Calculated properties

| Formula | Space group | Case | Theory | Remark | Result | expt. |
|---|---|---|---|---|---|---|
| HfZr4Ag (110) surface | P4/mmm | 8.8 Å film | DFT-LDA | - | density of states N(E) averaged over approximately EF ± 0.2 eV 1.500 states/eV per atom | - |
| RbInBiH | R3m | neutral Bi_In, 32-atom cell, from the pure elements | N12 | doubtful: it includes the strain energy of another functional's geometry | defect formation enthalpy ΔHf 0.72 eV | - |
| Sc2TaNbGe2 | P-4m2 | - | HSE | doubtful: it includes the strain energy of another functional's geometry | enthalpy of formation -0.72 eV atom⁻¹ | - |
| CoSi | Pnma | (100) surface, 7.9 Å film | DFT-LDA | - | magnetic moment 0.16 μB/atom | - |
| GaGe2Sb (110) surface | I-42d | 6.3 Å film | r2SCAN+SOC | doubtful: it includes the strain energy of another functional's geometry | E_surf 0.74 J/m^2 | - |
| Ga3Al2N2P3 (010) surface | Cm | 7.1 Å film | HISS | - | E_vac − E_CBM 3.43 eV | - |
| YRh2GaSi | P4/nmm | (100) surface, 8.1 Å film | r2SCAN+SOC | doubtful: it includes the strain energy of another functional's geometry | E_surf 1.62 J/m^2 | - |
| Sn3O4 | P2_1/c | - | DD-RSH-CAM | - | computed widest band gap in the vicinity of the Fermi level 2.799 eV; computed energy gap between occupied and unoccupied states 2.799 eV | Sn3O4 (P21/c): band gap 2.61 eV (nanostructure, diffuse reflectance) |
| Mg6AgAl (100) surface | I4/mmm | 8.9 Å film | r²SCAN | - | E_surf 0.80 J/m^2 | - |
| zincblende ZnS | F-43m | Co_Zn, 12.5% Co | HSE | - | computed widest band gap in the vicinity of the Fermi level 3.159 eV; computed energy gap between occupied and unoccupied states 3.159 eV; total magnetization of the cell 3 μB; largest atomic spin magnetic moment 2.597 μB | undoped ZnS (zincblende, F-43m): band gap 3.54 eV (300 K, direct) |
| NiCu3Ag3Zn | Amm2 | - | HSE | doubtful: it includes the strain energy of another functional's geometry | enthalpy of formation 0.09 eV atom⁻¹ | - |
| Ta3Nb2C5 | Immm | neutral V_C (site 1 of 3), 50-atom cell | r²SCAN | - | density of states N(E) averaged over approximately EF ± 0.4 eV 0.332 states/eV per atom | - |